Q: What does r2SCAN meta-GGA give for stannite Cu₂HgGeS₄ (+2.25% biaxial strain in the (001) plane, other dimensions held) (remark: without LO-TO splitting)?
A: The top optical phonon is 347 cm⁻¹.

Q: What does PBE+D3(BJ) give for Mo₃ReS₈ (space group P6̄m2, #187) (-1% biaxial strain in the (0001) plane)?
A: The density of states within about 0.4 eV of the Fermi level is 0.245 states/eV per atom, the energy relative to the unstrained cell is 2.465 meV/atom and the mean in-plane stress, positive in tension is -2.150 GPa.

Task: estimate the GGA-PBEsol result for Ti2AgCu (space group P4mm).
Answer: energy of formation -0.1 eV per atom

Q: What does DFT-LDA give for Ga₂AlN₃ (space group Cmc2₁, #36) (-1.6% biaxial strain in the (001) plane)?
A: The hole mass (harmonic mean over directions) is 0.595 m_e.

Q: What does GGA-PBE give for NbCr₂Si₆ (space group C222, #21) (-2% biaxial strain in the (001) plane)?
A: The density of states within about 0.2 eV of the Fermi level is 0.472 states/eV per atom, the energy relative to the unstrained cell is 13.91 meV/atom and the mean in-plane stress, positive in tension is -8.646 GPa.

Q: What does MACE-MPA-0 (machine-learned potential) give for Pt3NiSe4 (space group R3m) (remark: doubtful: it includes the strain energy of another functional's geometry)?
A: The energy of formation is -0.2 eV per atom.

Q: What does GGA-PBEsol give for ordered PbHf₀.₅Ti₀.₅S₃ (space group Pmm2, #25) (at 4 GPa) (remark: doubtful)?
A: The mean electron mass is 0.39 electron masses.

Task: estimate the GGA-PBEsol result for ordered AlP₀.₅As₀.₅ (space group P4̄m2, #115).
Answer: shear modulus (Hill average) 42.52 GPa, Young's modulus (Hill average) 108.2 GPa, elastic constant C11 144.9 GPa, elastic constant C12 33.52 GPa and elastic constant C13 60.15 GPa

Q: What does PBE0@PBE give for cubic SnHfO₃ (at 3 GPa)?
A: The theoretical band gap is 3.4 eV.

Q: What does PBEsol+SOC give for LiAlPtSn (space group F4̄3m, #216) (on the lattice of LiMgPtSn)?
A: The density of states within about 0.2 eV of the Fermi level is 0.255 states/eV per atom and the mean Fermi velocity is 6.723 10⁵ m/s.

Task: estimate the GGA-PBEsol result for SrNbO3 (space group Pm-3m) (on the lattice of SrTiO3).
Answer: mean distance to the nearest neighbour 2.111 Å and mean distance from the Nb site to its 6 nearest neighbours 1.949 Å

Q: What does r2SCAN meta-GGA give for Ba₂PbTiO₆ (space group Pmm2, #25) (-3.6% uniaxial strain along [100])?
A: The energy relative to the unstrained cell is 13.75 meV/atom and the uniaxial stress, positive in tension is -7.626 GPa.

Q: What does r2SCAN+D3(BJ) give for ruthenium tetroxide (RuO₄) (space group C2/c, #15) (-0.8% uniaxial strain along [001]) (remark: doubtful)?
A: The hole mass (harmonic mean over directions) is 2.450 m_e.

In the lab, GaAl2N3 (alloy, P63mc) shows a band gap of 4.87 eV (film, optical transmittance and reflectance).
Task: estimate the DFT-LDA result for GaAl₂N₃ (space group P3̄m1, #164) (+2.4% biaxial strain in the (0001) plane).
Answer: theoretical band gap 1.5 eV

Task: estimate the SevenNet-l3i5 (machine-learned potential) result for ordered Sr₀.₅Ca₀.₅ZrO₃ (space group P4/mmm, #123).
Answer: energy of formation -3.1 eV per atom

Task: estimate the PET-OMAD-S (machine-learned potential) result for silica (SiO₂) (space group Cmcm, #63) (+1% biaxial strain in the (100) plane).
Answer: energy relative to the unstrained cell 0.779 meV/atom and mean in-plane stress, positive in tension 0.755 GPa

In the lab, unstrained BaZr0.5Ti0.5O3 (alloy, Pm-3m) shows a band gap of 3.3 eV (diffuse reflectance).
Q: What does GGA-PBE give for ordered BaZr₀.₅Ti₀.₅O₃ (space group P4/mmm, #123) (-2% uniaxial strain along [110])?
A: The theoretical band gap is 2.2 eV.

Task: estimate the DFT-LDA result for KScZr₂O₆ (space group P4/mmm, #123) (remark: doubtful: it includes the strain energy of another functional's geometry).
Answer: energy of formation -3.3 eV per atom

Task: estimate the BLYP result for ordered W₀.₅Mo₀.₅P₁.₅As₀.₅ (space group Cm, #8).
Answer: volume 17 Å³ per atom

Q: What does PET-OMat-S (machine-learned potential) give for Ba₂TiSnO₆ (space group P4/mmm, #123) (-1.5% biaxial strain in the (001) plane)?
A: The volume is 14 Å³ per atom.

Task: estimate the r2SCAN meta-GGA result for MgNiGeO₄ (space group Imma, #74).
Answer: net moment 0.0 μB per atom

When ZnSe (F-43m) is measured, the hole mass is 0.6 m_e (density-of-states).
Q: What does GGA-PBEsol give for zinc blende ZnSe?
A: The hole mass (harmonic mean over directions) is 0.217 m_e.

Task: estimate the GGA-PBEsol result for MgHf₂O₅ (space group Cmcm, #63) (at 5 GPa) (remark: doubtful).
Answer: hole mass (harmonic mean over directions) 1.003 m_e

Task: estimate the MACE-MPA-0+D3(BJ) (machine-learned potential) result for ordered W₀.₅Mo₀.₅Te₂ (space group P6̄m2, #187).
Answer: elastic constant C44 14.70 GPa and Poisson's ratio (Hill average) 0.252

Measurements on Fe2O3 (α, corundum, R-3c) find an ordered moment of 5 μB (for Fe).
Task: estimate the DFT-LDA result for ferric oxide (Fe₂O₃) (space group R3̄c, #167) (remark: not the ground state).
Answer: largest spin moment on one atom 0.466 μB

Task: estimate the RPBE result for InGaO3 (space group R32) (+1.2% biaxial strain in the (0001) plane).
Answer: mean electron mass 0.13 electron masses

Q: What does PET-MAD-S 1.6+D3(BJ) (machine-learned potential) give for ordered In₀.₅Al₀.₅P₀.₇₅Sb₀.₂₅ (space group Amm2, #38) (Ima2 order)?
A: The shear modulus (Hill average) is 31.80 GPa, the Young's modulus (Hill average) is 82.20 GPa, the highest zone-centre vibration of the computed cell is 418.8 cm⁻¹, the energy relative to the Cmm2 order is 10.86 meV/atom, the Poisson's ratio (Hill average) is 0.293 and the Vickers hardness (empirical estimate) is 4.801 GPa.

Task: estimate the GGA-PBEsol result for WTeO6 (space group P4/mmm).
Answer: volume 14 Å³ per atom

Task: estimate the HSE06 hybrid DFT result for HfZr₂S₃Se₃ (space group P3m1, #156) (-1.5% uniaxial strain along [11-20]).
Answer: theoretical smallest direct gap 1.890 eV

Q: What does PW91 give for a two-dimensional structure of iron(II) sulfide (FeS) (on the lattice of FeSe) (remark: doubtful)?
A: The density of states within about 0.2 eV of the Fermi level is 0.485 states/eV per atom.

Task: estimate the GGA-PBE result for a sheet of MoTe2.
Answer: mean in-plane Young's modulus of the sheet 76.49 N/m

Q: What does CHGNet 0.3.0 (machine-learned potential) give for Ni3In2Bi2 (space group C2/m) (+1.5% biaxial strain in the (100) plane)?
A: The energy relative to the unstrained cell is 1.631 meV/atom and the mean in-plane stress, positive in tension is 0.794 GPa.